First-principles data

MgY2O4 (space group Imma)
functional: GGA-PBEsol
shear modulus (Hill average): 39.49 GPa
Young's modulus (Hill average): 107.7 GPa
Poisson's ratio (Hill average): 0.364
longitudinal speed of sound in a polycrystal: 6.354 km/s
transverse speed of sound in a polycrystal: 2.940 km/s

Gd3GaO6 (space group R3)
functional: r²SCAN
shear modulus (Hill average): 56.97 GPa
Young's modulus (Hill average): 151.1 GPa
highest zone-centre vibration of the computed cell: 618.5 cm⁻¹
largest spin moment on one atom: 6.925 μB
energy of mixing from Ga2O3 and Gd2O3 in the R-3c structure: 65.53 meV/atom
Poisson's ratio (Hill average): 0.326

HfZrMoZn (space group P4mm)
functional: SevenNet-0 (machine-learned potential)
shear modulus (Hill average): 20.74 GPa
Young's modulus (Hill average): 58.79 GPa
elastic constant C11: 166.5 GPa
elastic constant C12: 127.8 GPa
elastic constant C13: 108.2 GPa
elastic constant C33: 110.7 GPa

BaCa3O4 (space group P63/mmc)
functional: PET-OMat-S+D3(BJ) (machine-learned potential)
shear modulus (Hill average): 45.42 GPa
Young's modulus (Hill average): 117.0 GPa
elastic constant C11: 154.8 GPa
elastic constant C12: 78.27 GPa
elastic constant C13: 28.97 GPa
elastic constant C33: 246.0 GPa

Sc6Zn2Al3In (space group I4mm)
functional: PET-MAD-S 1.6 (machine-learned potential)
shear modulus (Hill average): 42.13 GPa
Young's modulus (Hill average): 105.9 GPa
highest zone-centre vibration of the computed cell: 302.9 cm⁻¹
energy of mixing from Sc3ZnAl2 and Sc3ZnIn2 in the P4/mmm structure: 5.273 meV/atom
Poisson's ratio (Hill average): 0.257
longitudinal speed of sound in a polycrystal: 5.527 km/s

Mg2Si2Bi3Sb (space group C2)
functional: GGA-PBEsol
shear modulus (Hill average): 14.78 GPa
Young's modulus (Hill average): 39.36 GPa
Poisson's ratio (Hill average): 0.332
longitudinal speed of sound in a polycrystal: 3.256 km/s
transverse speed of sound in a polycrystal: 1.634 km/s
elastic Debye temperature: 171.8 K

Hg2Cd3S2Te3 (space group Imm2)
functional: PET-MAD-S 1.6 (machine-learned potential)
shear modulus (Hill average): 12.59 GPa
Young's modulus (Hill average): 34.51 GPa
Poisson's ratio (Hill average): 0.371
longitudinal speed of sound in a polycrystal: 3.119 km/s
transverse speed of sound in a polycrystal: 1.413 km/s
elastic Debye temperature: 150.6 K

Nb2TiMo (space group Cmm2)
functional: MACE-MPA-0 (machine-learned potential)
shear modulus (Hill average): 33.41 GPa
Young's modulus (Hill average): 93.78 GPa
Poisson's ratio (Hill average): 0.404
longitudinal speed of sound in a polycrystal: 5.109 km/s
transverse speed of sound in a polycrystal: 2.055 km/s
elastic Debye temperature: 267.9 K
measured: Nb2TiMo (alloy, Im-3m): Debye temperature = 322 K (calorimetric, T^3 term of low-temperature heat capacity)

CsSiO6I (space group P312)
functional: GGA-PBEsol
shear modulus (Hill average): 31.53 GPa
Young's modulus (Hill average): 81.35 GPa
elastic constant C11: 189.6 GPa
elastic constant C12: 75.57 GPa
elastic constant C13: 17.53 GPa

In3AlAs3Sb (space group Pmm2)
functional: PET-MAD-S 1.6 (machine-learned potential)
shear modulus (Hill average): 27.16 GPa
Young's modulus (Hill average): 69.92 GPa
Poisson's ratio (Hill average): 0.287
Vickers hardness (empirical estimate): 4.101 GPa
longitudinal speed of sound in a polycrystal: 4.159 km/s
transverse speed of sound in a polycrystal: 2.272 km/s

ScTiSnN (space group P63mc)
functional: MACE-MPA-0 (machine-learned potential)
shear modulus (Hill average): 72.87 GPa
Young's modulus (Hill average): 178.3 GPa
elastic constant C11: 204.4 GPa
elastic constant C12: 67.20 GPa
elastic constant C13: 52.66 GPa
elastic constant C33: 214.3 GPa

CaCd2ZnS4 (space group R3m)
functional: HISS
remark: doubtful: the cell is unstable against strain in DFT
shear modulus (Hill average): 8.85 GPa
Young's modulus (Hill average): 25.30 GPa
elastic constant C11: 83.50 GPa
elastic constant C12: 46.93 GPa
elastic constant C13: 41.19 GPa
elastic constant C33: 106.7 GPa

SrBi2HfO6 (space group R3)
functional: GGA-PBEsol
shear modulus (Hill average): 18.23 GPa
Young's modulus (Hill average): 51.27 GPa
elastic constant C11: 149.0 GPa
elastic constant C12: 124.2 GPa
elastic constant C13: 56.35 GPa

Ba3As6N8O6 (space group P-3)
functional: SevenNet-0 (machine-learned potential)
shear modulus (Hill average): 26.76 GPa
Young's modulus (Hill average): 69.36 GPa
elastic constant C11: 111.2 GPa
elastic constant C12: 47.20 GPa
elastic constant C13: 29.19 GPa
elastic constant C33: 85.30 GPa

Ba3MgO4 (space group R-3c)
functional: rigid-ion Morse (force field)
shear modulus (Hill average): 30.03 GPa
Young's modulus (Hill average): 76.98 GPa
elastic constant C11: 110.5 GPa
elastic constant C12: 41.13 GPa
elastic constant C13: 32.62 GPa
elastic constant C33: 97.78 GPa

HfSeH2 (space group R3m)
functional: GGA-PBEsol
shear modulus (Hill average): 77.01 GPa
Young's modulus (Hill average): 188.8 GPa
elastic constant C11: 243.3 GPa
elastic constant C12: 67.38 GPa
elastic constant C13: 38.69 GPa

Ca2AlF8 (space group C2/m)
functional: SevenNet-0 (machine-learned potential)
shear modulus (Hill average): 12.66 GPa
Young's modulus (Hill average): 35.62 GPa
Poisson's ratio (Hill average): 0.407
longitudinal speed of sound in a polycrystal: 5.223 km/s
transverse speed of sound in a polycrystal: 2.067 km/s
elastic Debye temperature: 295.0 K

Ti4N (space group Pm-3m)
functional: PET-OMat-S (machine-learned potential)
shear modulus (Hill average): 80.71 GPa
Young's modulus (Hill average): 205.8 GPa
elastic constant C11: 250.7 GPa
elastic constant C12: 103.1 GPa
elastic constant C44: 85.70 GPa
Poisson's ratio (Hill average): 0.275

V2Al3Zn3 (space group C222)
functional: HSE06
remark: doubtful
shear modulus (Hill average): 69.29 GPa
Young's modulus (Hill average): 170.6 GPa
highest zone-centre vibration of the computed cell: 343.6 cm⁻¹
Poisson's ratio (Hill average): 0.231
longitudinal speed of sound in a polycrystal: 6.095 km/s
transverse speed of sound in a polycrystal: 3.606 km/s

La2CuNiSb2 (space group P-6m2)
functional: PET-OMat-S (machine-learned potential)
shear modulus (Hill average): 37.43 GPa
Young's modulus (Hill average): 96.42 GPa
elastic constant C11: 136.0 GPa
elastic constant C12: 68.90 GPa
elastic constant C13: 49.65 GPa
elastic constant C33: 93.36 GPa

PtS2 (space group Fd-3m)
functional: GGA-PBEsol
shear modulus (Hill average): 26.67 GPa
Young's modulus (Hill average): 68.77 GPa
elastic constant C11: 76.24 GPa
elastic constant C12: 43.45 GPa
elastic constant C44: 36.95 GPa

CGe2Pb2Si3 (space group C2)
functional: PET-MAD-S 1.6 (machine-learned potential)
shear modulus (Hill average): 41.09 GPa
Young's modulus (Hill average): 104.3 GPa
highest zone-centre vibration of the computed cell: 766.1 cm⁻¹
energy of mixing from CGe2Si5 and CGe2Pb5 in the I-42m structure: 90.86 meV/atom
Poisson's ratio (Hill average): 0.269
longitudinal speed of sound in a polycrystal: 4.579 km/s

AgCuZnSiTe4 (space group I-4)
functional: PET-MAD-S 1.6 (machine-learned potential)
shear modulus (Hill average): 19.71 GPa
Young's modulus (Hill average): 52.24 GPa
elastic constant C11: 64.85 GPa
elastic constant C12: 41.55 GPa
elastic constant C13: 42.19 GPa
elastic constant C33: 67.46 GPa

Cd4SeO3 (space group P-43m)
functional: GGA-PBEsol
shear modulus (Hill average): 12.82 GPa
Young's modulus (Hill average): 36.66 GPa
highest zone-centre vibration of the computed cell: 409.8 cm⁻¹
energy of mixing from CdSe and CdO in the F-43m structure: 69.25 meV/atom
Poisson's ratio (Hill average): 0.429
longitudinal speed of sound in a polycrystal: 4.030 km/s

ZrNb3C2N2 (space group P4/mmm)
functional: PET-OMat-S (machine-learned potential)
shear modulus (Hill average): 155.4 GPa
Young's modulus (Hill average): 391.2 GPa
elastic constant C11: 545.3 GPa
elastic constant C12: 127.0 GPa
elastic constant C13: 123.5 GPa
elastic constant C33: 598.9 GPa

ZrAlSe (space group P4/nmm)
functional: PET-OMat-S (machine-learned potential)
shear modulus (Hill average): 42.62 GPa
Young's modulus (Hill average): 111.1 GPa
elastic constant C11: 135.5 GPa
elastic constant C12: 110.3 GPa
elastic constant C13: 53.54 GPa
elastic constant C33: 145.9 GPa

Ta3NbRe2 (space group P4/mmm)
functional: SevenNet-0 (machine-learned potential)
shear modulus (Hill average): 32.95 GPa
Young's modulus (Hill average): 94.42 GPa
elastic constant C11: 273.4 GPa
elastic constant C12: 234.0 GPa
elastic constant C13: 216.2 GPa
elastic constant C33: 245.8 GPa

BaScAuTe3 (space group P21/m)
functional: PET-OMAD-S (machine-learned potential)
shear modulus (Hill average): 18.28 GPa
Young's modulus (Hill average): 47.61 GPa
Poisson's ratio (Hill average): 0.302
longitudinal speed of sound in a polycrystal: 3.015 km/s
transverse speed of sound in a polycrystal: 1.605 km/s
elastic Debye temperature: 172.4 K

CuInSnS4 (space group I-4)
functional: PET-OMAD-S+D3(BJ) (machine-learned potential)
shear modulus (Hill average): 19.35 GPa
Young's modulus (Hill average): 49.62 GPa
elastic constant C11: 48.52 GPa
elastic constant C12: 27.43 GPa
elastic constant C13: 33.52 GPa
elastic constant C33: 61.61 GPa

GaClBrI (space group P21/m)
functional: PET-MAD-S 1.6+D3(BJ) (machine-learned potential)
shear modulus (Hill average): 3.96 GPa
Young's modulus (Hill average): 10.05 GPa
Poisson's ratio (Hill average): 0.269

Hf3Rh2Pt (space group P4/mmm)
functional: PET-MAD-S 1.6 (machine-learned potential)
shear modulus (Hill average): 14.08 GPa
Young's modulus (Hill average): 41.04 GPa
elastic constant C11: 160.2 GPa
elastic constant C12: 157.7 GPa
elastic constant C13: 153.9 GPa
elastic constant C33: 181.2 GPa

Y2HfTiN2O4 (space group C2)
functional: MACE-MPA-0 (machine-learned potential)
shear modulus (Hill average): 83.94 GPa
Young's modulus (Hill average): 218.5 GPa
highest zone-centre vibration of the computed cell: 831.1 cm⁻¹
Poisson's ratio (Hill average): 0.302
longitudinal speed of sound in a polycrystal: 6.721 km/s
transverse speed of sound in a polycrystal: 3.583 km/s